DFT results

When the 193Ir Mössbauer spectrum of W2RhIr9 (P4/mmm) is calculated with r2SCAN meta-GGA, the mean isomer shift against Ir metal is 0.36 mm/s.
We ran r²SCAN+U+rVV10 on PbCd2MnCl8 (P2/m) and found that its quadrupole coupling size (Mn) is 18.6 MHz and its highest NQR line (Mn) is 5.46 MHz.
We ran r2SCAN meta-GGA on Sr$_4$Au$_5$Zn$_2$ (P2/m) and found that its formation energy is -0.66 eV/atom.
When MgRh$_2$Bi (Fm$\bar{3}$m) is calculated with r2SCAN meta-GGA, the sizes of spin moments (with spin-orbit coupling, Rh) is 0.42 μB and the net spin moment (with spin-orbit coupling) is 0.85 μB per formula unit.
When BaLaGaSe$_4$ (P2$_1$/m) is calculated with r²SCAN+rVV10, the band centre from the valence band top (filled shells, Ga 4s) is -7.69 eV, the electrons per atom (filled shells, Ga 4p) is 1.9, the electrons per atom (filled shells, Se 4p) is 4.8 and the band centre from the valence band top (filled shells, Se 4p) is -2.17 eV.
We ran r2SCAN meta-GGA on Ni$_9$Al$_3$C (P4/mmm) and found that its colour CIELAB (L*) is 79, its colour CIELAB (a*) is 3, its colour CIELAB (b*) is 4 and its colour CIELAB (C*) is 5.
We ran r2SCAN meta-GGA on La$_2$Pt$_3$Zn$_2$ (Cmcm) and found that its volume is 21.0 Å³/atom.
When Th2Fe7 (P63/mmc) is measured, the volume is 16.08 Å³/atom (diffraction). We ran r2SCAN meta-GGA on α-Th$_2$Fe$_7$ (P6$_3$/mmc) and found that its volume is 16.0 Å³/atom.
When Nb$_3$RhC (Cmcm) is calculated with r2SCAN meta-GGA, the bulk modulus is 230 GPa.
When KTlTeF$_6$ (P$\bar{3}$1c) is calculated with r2SCAN meta-GGA, the formation energy is -2.31 eV/atom.
When La$_2$PdZn$_3$Al$_4$ (P$\bar{4}$m2) is calculated with r2SCAN meta-GGA, the states at the Fermi level is 0.41 per eV per atom.
We ran r2SCAN meta-GGA on CaZr4(PO4)6 (R-3) and found that its shear modulus is 44.8 GPa, its Young's modulus is 116 GPa, its Poisson ratio is 0.29, its density is 3.16 g/cm³, its hydrostatic bulk modulus is 93.0 GPa and its universal anisotropy index is 0.58.